[HSE06@PBE] chalcopyrite silver gallium sulfide(110), 4.0 Å slab: computed band gap = 3.57 eV; vs observed: bulk AgGaS2 (I-42d): band gap = 2.76 eV (298 K)
[PBEsol+D3(BJ)] BeZn2SSe2 (P3m1): computed band gap = 1.83 eV
[LDA] ε-gallium telluride, freestanding sheet, layer count 1: computed band gap = 1.63 eV; vs observed: GaTe (C2/m): band gap = 1.67 eV (nanostructure, 4 layers, room-temperature photoluminescence peak)
[PBEsol] InAl3N4(11-20) (P3m1), 6.4 Å slab: computed band gap = 1.52 eV
[PBE] FeF2 (iron(II) fluoride) (P42/mnm), (001) surface, 5.6 Å slab (remark: not the ground state): computed band gap = 0.17 eV
[PBE+D3] In2Al3P5 (Imm2): computed band gap = 1.27 eV
[HSE03] YbTe (ytterbium telluride) (Fm-3m) (remark: 4f levels left out): computed band gap = 1.86 eV; vs observed: band gap = 1.8 eV (rock salt)
[WC] BiSbSe2Te (R3m): computed band gap = 0.29 eV; vs observed: BiSbSe2Te (phase not stated): band gap = 0.3 eV (single crystal, approximate, bulk gap of topological insulator)
[r2SCAN] Cd2ZnS3 (C2): computed band gap = 1.79 eV
[HSE03] Al5PAs4(11-20) (R3m), 4.0 Å slab: computed band gap = 2.52 eV
[LDA] WMoO6 (Pmn21): computed band gap = 1.16 eV
[LDA] HfNbN2(11-20) (P-3m1), 6.0 Å slab: computed band gap = 0.00 eV
[WC] NbNi3(100) (Pmmn), 8.5 Å slab: computed band gap = 0.00 eV
[PBE] Ba2CaHfZr2O9 (Amm2): computed band gap = 3.35 eV
[revPBE] L12 Ni3Pt(111) (Pm-3m), 8.4 Å slab: computed band gap = 0.00 eV
[PBE] Hf2Ag (I4/mmm), (100) surface, 4.8 Å film: computed band gap = 0.00 eV
[HSE06] HfTiN2Cl2 (P21/m): computed band gap = 2.14 eV
[B3LYP] Al5In3P4As2Sb2 (Cm): computed band gap = 1.69 eV
[vdW-DF2] LiNbO3-type lithium tantalate: computed band gap = 3.56 eV; vs observed: band gap = 4.7 eV
[PBEsol] AuCuSn2(11-20) (P-6m2), 4.2 Å slab: computed band gap = 0.00 eV
[optB88-vdW] WVS4 (Pmmn), freestanding sheet, layer count 1: computed band gap = 0.00 eV
[LDA] In6Ga6P9Sb2As (Pm) (remark: doubtful: the gap is so narrow that the bands may be crossed or inverted): computed band gap = 0.08 eV
[r2SCAN+SOC] W2GeSi3(010) (Cmmm), 7.9 Å slab: computed band gap = 0.00 eV
[PBE0@PBE] SiGe2N4(010) (P21/m), 7.6 Å slab: computed band gap = 2.93 eV